According to PET-OMat-S (machine-learned potential), Sn2SiO4 in Fd-3m (remark: without LO-TO splitting) has a maximum zone-center phonon frequency (no LO-TO splitting) of 764 1/cm.

According to PBEsol, wurtzite CdS in P63mc (remark: without LO-TO splitting) has a maximum zone-center phonon frequency (no LO-TO splitting) of 298 1/cm. In experiments on CdS (F-43m), the highest zone-centre phonon is 246 cm⁻¹ (film, 4.1 nm, 100 K, in situ resonant Raman).